Computed values

## Li18Pb5Si3 [P3m1]
PBEsol results
theoretical band-gap energy: 0.00 eV

## chalcopyrite MgSiN2, +3% uniaxial strain along [110]
HSE06@PBE results
theoretical band-gap energy: 4.88 eV
observed: unstrained MgSiN2 (wurtzite-type superstructure, orthorhombic, Pna21): band gap = 5.6 eV (powder, X-ray absorption and emission spectroscopy)

## 3R-GaSe, -1.2% biaxial strain in the (0001) plane
HSE06@PBE results
theoretical band-gap energy: 1.96 eV
observed: unstrained GaSe (R3m): band gap = 2.0 eV

## WMoSTe3 [P3m1]
rev-vdW-DF2 results
remark: doubtful: the gap is so narrow that the bands may be crossed or inverted
theoretical band-gap energy: 0.06 eV

## TiGe [F-43m]
PBEsol results
theoretical band-gap energy: 0.15 eV

## Y2ScInN4 [P2/m], -1.5% biaxial strain in the (010) plane, other dimensions held
PBEsol results
theoretical band-gap energy: 0.64 eV

## Al2NP [P3m1]
PBE+D3 results
theoretical band-gap energy: 0.00 eV

## TiGeO4 [P-42_1m]
PBE results
theoretical band-gap energy: 1.46 eV

## CdP2 [I4_122]
PBE results
theoretical band-gap energy: 0.67 eV
observed: CdP2 (phase not stated): band gap = 2.02 eV

## molybdite (MoO3)
LDA results
theoretical band-gap energy: 1.48 eV
observed: band gap = 3.0 eV (orthorhombic layered)

## WO3 [Pm-3m], +1.6% biaxial strain in the (110) plane
HSEsol results
theoretical band-gap energy: 1.57 eV
observed: unstrained WO3 (P21/c): band gap = 2.75 eV (crystalline)

## Si3C [P-4m2], +1.2% biaxial strain in the (001) plane
r2SCAN+D3(BJ) results
theoretical band-gap energy: 0.00 eV

## rock salt MgSe
HSE03 results
theoretical band-gap energy: 2.47 eV
observed: MgSe (zincblende, F-43m): band gap = 4.0 eV

## SrAl2HfO6 [Imm2]
HSE06@PBE results
theoretical band-gap energy: 5.88 eV

## TiO2 [P4_2/nmc]
PBE results
theoretical band-gap energy: 2.50 eV
observed: TiO2 (anatase, I41/amd): band gap = 3.2 eV (bulk value)

## In5AlAs4N2 [Pmm2]
optB88-vdW results
theoretical band-gap energy: 0.00 eV

## ordered Ta0.5Nb0.5Co2 [R-3m], spins alternating (11-20) planes
BLYP results
theoretical band-gap energy: 0.00 eV

## MnNbAs2 [P-3m1], -2% biaxial strain in the (0001) plane
r2SCAN results
theoretical band-gap energy: 0.00 eV

## LaYS3 [P3m1], +1% uniaxial strain along [11-20]
GW (G0W0@PBE) results
theoretical band-gap energy: 3.06 eV
observed: unstrained LaYS3 (P21/m): band gap = 2.0 eV (at an unstated temperature)

## Ba3CdTa2O9 [P-3m1]
HSE06@PBE results
theoretical band-gap energy: 5.26 eV

## ordered ZrSe0.5Te1.5 [P3m1], +2.4% uniaxial strain along [1-100]
rVV10 results
theoretical band-gap energy: 0.00 eV

## matlockite-type CaFCl
GW (G0W0@PBE) results
theoretical band-gap energy: 8.97 eV

## Li4NbO4 [I4/m], +3% biaxial strain in the (001) plane
PBE results
theoretical band-gap energy: 0.00 eV

## TlIn3SbBi3 [Amm2]
PBE results
theoretical band-gap energy: 0.00 eV

## ZrSi2O6 [C222], +2.4% biaxial strain in the (001) plane
PBEsol results
theoretical band-gap energy: 4.99 eV

## Sr2InTaN4 [C2/m]
mBJ results
theoretical band-gap energy: 1.30 eV

## Sn3CGe2 [I-4m2]
LDA results
theoretical band-gap energy: 0.00 eV

## ordered Ge0.5Si0.5N [R3m]
HSE06@PBE results
theoretical band-gap energy: 2.49 eV

## cubic perovskite PbSnO3 [Pm-3m], at 4 GPa
HSE06@PBE results
theoretical band-gap energy: 3.40 eV
observed: PbSnO3 (Fd-3m) at ambient pressure: band gap = 2.8 eV (powder, UV-vis diffuse reflectance)

## SnSi2O6 [C2/c], +1% biaxial strain in the (100) plane
GLLB-SC results
theoretical band-gap energy: 6.04 eV

## ordered LuIn1.5Al1.5 [Pmm2]
WC results
theoretical band-gap energy: 0.00 eV

## wurtzite AlP
GW (G0W0@PBEsol) results
theoretical band-gap energy: 2.72 eV
observed: AlP (zincblende, F-43m): band gap = 2.45 eV (298 K, indirect)